First-principles data

DFT (PBEsol) predicts that Ca3NP (P6_3/mmc) has a cell volume per atom of 20.6 A^3/atom. Measurements on Ca3NP (Pm-3m) find a volume of 21.16 Å³/atom (diffraction).
r2SCAN+D3(BJ)-ATM predicts that C4HfSiTi2 (P3m1) (remark: doubtful) has a mean high-frequency relative permittivity of 14.27 and an isotropically averaged refractive index n(λ → ∞) of 3.778.
HISS+SOC gives BiCa2I (R-3m) a calculated minimum vertical band gap of 1.291 eV.
r2SCAN meta-GGA predicts that wurtzite SZn (P6_3mc) (+0.75% shear deformation between [0001] and [1-100]) has an avg. NN distance r_NN of 2.333 Å, a minimum first-shell distance around S of 2.332 Å and a distance from sulfur to the furthest atom in its first coordination sphere of 2.337 Å.
r2SCAN meta-GGA gives AgTiZn (P-6m2) a softest optical mode frequency at q = 0 (negative if unstable) of 52.48 cm⁻¹.
HSE06 hybrid DFT predicts that Ba4PoTe3 (Pm-3m) has a bulk modulus of 29 GPa.
r2SCAN meta-GGA predicts that Cs2PbSSe3Zn2 (Cm) has a softest optical mode frequency at q = 0 (negative if unstable) of 38.86 cm⁻¹.
PBEsol+DMFT gives NbIrCoAl (F-43m) a largest long-lived d-shell local moment in the paramagnetic state of 1.485 μ_B and a maximum instantaneous local moment of a d shell of 1.776 μ_B.